Computed values

Zn incorporated on the Co sublattice (site 2 of 2) in Co₃Ni (No. 139) (1 out of 24) was studied in r2SCAN meta-GGA, where its substitution energy equals 0.2 eV.
Within r²SCAN+SOC, InLaPdPt (112̄0) (No. 187) (4.6 Å thick film) is found to have a work function of 3.4 eV.
Within r²SCAN+D3(BJ), B incorporated on the C sublattice in Ba₃C₃N₃Rh (No. 176) (1 out of 12) (remark: doubtful: the moment doesn't fit the electron count, so bands are partly filled on this k-mesh) is found to have a net spin moment of the cell of 0.780 μB and a largest spin moment on one atom of 0.068 μB.
Ta incorporated on the Al sublattice in AlO₄W (No. 12) (1 out of 6) was studied in GGA-PBEsol, where its substitution energy equals 1.6 eV.
N₂Pt (001) (No. 205) (12.0 Å thick film) was studied in HLE17, where its calculated band gap equals 0.0 eV.
A neutral vacancy on the Cs sublattice in CsCu₄Se₃ (No. 123) (supercell of 32 atoms) was studied in r2SCAN meta-GGA, where its mean outward shift of the defect site's first shell of neighbours equals 0.010 Å and its largest shift of a host atom equals 0.029 Å.
A neutral vacancy on the Pd sublattice (site 2 of 3) in NiPd₃Si₄ (No. 6) (supercell of 32 atoms) was studied in r2SCAN meta-GGA, where its density of states within about 0.4 eV of the Fermi level equals 0.279 states/eV per atom.
Within r2SCAN meta-GGA, Sb substituting for Ta in TaPd2 (Immm) (1 in 9) is found to have a substitution energy of 0.8 eV.
A neutral vacancy on the Sc sublattice in Cu₄P₂Sc (No. 136) (relative to the pure elements, supercell of 28 atoms) was studied in r2SCAN meta-GGA, where its defect formation energy equals 3.2 eV.
Within rVV10, AsS (No. 12) is found to have a lattice constant a of 12.92 Å, a lattice constant b of 3.453 Å, a lattice constant c of 4.391 Å, a density of 3.654 g/cm³, a mean distance to the nearest neighbour of 2.338 Å and a mean distance from S to its 2 nearest neighbours of 2.338 Å. Measurements on AsS (realgar, P21/c) find a density of 3.59 g/cm³ (calculated from X-ray cell).
CO₃Tl₂ (No. 12) was studied in SevenNet-l3i5 (machine-learned potential), where its energy of formation equals -1.2 eV/atom. In experiments on it, the formation enthalpy is -700 kJ/mol (298 K).
A neutral vacancy on the F sublattice in CaFSe₂Y (No. 129) (relative to the pure elements, supercell of 30 atoms) was studied in HSE06 hybrid DFT (remark: doubtful: it includes the strain energy of another functional's geometry), where its defect formation energy equals 4.7 eV.
A neutral P-on-As antisite (site 1 of 2) in Ga4P3As (R3m) (48-atom cell, from the pure elements) was studied in r2SCAN meta-GGA, where its defect formation energy equals -0.2 eV.
ordered CdS₀.₅Te₀.₅ (No. 8) was studied in r2SCAN meta-GGA, where its lattice constant a equals 16.24 Å, its lattice constant b equals 4.418 Å and its lattice constant c equals 7.578 Å.
CuGe₂Pd₈ (001) (No. 71) (17.2 Å thick film) was studied in r2SCAN meta-GGA, where its mean distance to the nearest neighbour equals 2.558 Å, its distance between the film's outermost nuclei equals 15.63 Å and its shortest distance between two atoms equals 2.471 Å.
CsF₆FeGa (No. 149) was studied in GGA-PBEsol, where its net moment equals 0.4 μB/atom.
Within SevenNet-0+D3(BJ) (machine-learned potential), CaCu2O4 (Pmna) is found to have a shear modulus (Hill average) of 29.02 GPa, a Young's modulus (Hill average) of 77.57 GPa and a Poisson's ratio (Hill average) of 0.337.
A neutral vacancy on the Sc sublattice (site 1 of 4) in ordered Sc₃.₅Ga₁.₅N (No. 65) (supercell of 24 atoms) was studied in HSE06 hybrid DFT, where its density of states within about 0.4 eV of the Fermi level equals 0.360 states/eV per atom.
Within TM, the (110) surface of Ag2In3 (C2/m) (9.0 Å film) is found to have a calculated band gap of 0.0 eV.
Within MACE-MPA-0 (machine-learned potential), a neutral Cu vacancy (next to 8 Al, 5 Cu and 1 Ni) in Ir2Ni3Cu3Al8 (P4mm) (32-atom cell, from the pure elements) is found to have a defect formation energy of 0.5 eV.
Within r²SCAN+rVV10, a neutral vacancy on the Pd sublattice in AsMnPdPt₄ (No. 123) (relative to the pure elements, supercell of 28 atoms) is found to have a defect formation energy of 1.7 eV.
Cs₂Cu₃F₁₂Sn (No. 166) was studied in HSE06 hybrid DFT (remark: not the ground state), where its calculated widest gap near the Fermi level equals 4.259 eV, its calculated gap between filled and empty levels equals 4.259 eV and its largest spin moment on one atom equals 0.845 μB. When Cs2Cu3F12Sn (monoclinic low-temperature phase, P21/c) is measured, the ordered moment is 0.52 μB (for Cu, 10 K, neutron powder diffraction).
Within r2SCAN meta-GGA, InTi₃ (No. 139) is found to have a lattice constant a of 4.053 Å, a lattice constant c of 8.779 Å, a density of 5.951 g/cm³, a mean distance to the nearest neighbour of 2.866 Å and a shortest distance between two atoms of 2.866 Å.
Si incorporated on the N sublattice (next to 1 Al, 2 Ga and 1 In) in AlGaInN₃ (No. 9) (x_Si = 16.7%) was studied in r2SCAN meta-GGA, where its lattice constant a equals 10.12 Å, its lattice constant b equals 5.877 Å, its lattice constant c equals 5.598 Å, its mean distance from the doped site to its 4 nearest neighbours equals 2.396 Å and its change in volume per atom equals 13.33 %.
Hf₃N (No. 182) was studied in GGA-PBEsol, where its energy of formation equals -1.1 eV/atom.
Al₂GaIn₃P₆ (No. 6) was studied in HSE06 hybrid DFT, where its calculated widest gap near the Fermi level equals 2.207 eV and its calculated gap between filled and empty levels equals 2.207 eV.
Cu incorporated on the Cd sublattice in chalcopyrite As₂CdGe (No. 122) (x_Cu = 25%) was studied in r2SCAN meta-GGA, where its calculated gap between filled and empty levels equals 0.000 eV.
C₃GaGeNSi₂ (No. 6) was studied in TASK, where its mean electron mass equals 0.45 m_e.
Co₂Ge₂Ni₂Pd₂Si (No. 6) was studied in SevenNet-0 (machine-learned potential), where its bulk modulus equals 175 GPa.
CoY₃ (No. 62) was studied in r2SCAN meta-GGA, where its lattice constant a equals 6.935 Å, its lattice constant b equals 9.508 Å, its lattice constant c equals 6.314 Å, its density equals 5.195 g/cm³, its mean distance to the nearest neighbour equals 2.686 Å and its shortest distance between two atoms equals 2.622 Å. Experiment gives it a = 7.024, b = 9.429, c = 6.358 Å (single crystal, 180 K, single-crystal neutron diffraction, on the paper's own axes).
A film, in (110) orientation, of Cu₂HfIn (~9 Å thick, outermost Cu replaced by Ni) was studied in HISS, where its calculated band gap equals 0.0 eV.
Within r2SCAN meta-GGA, AgAl₂Ni (110) (No. 123) (8.2 Å thick film) is found to have a mean distance to the nearest neighbour of 2.516 Å, a distance between the film's outermost nuclei of 6.290 Å and a shortest distance between two atoms of 2.367 Å.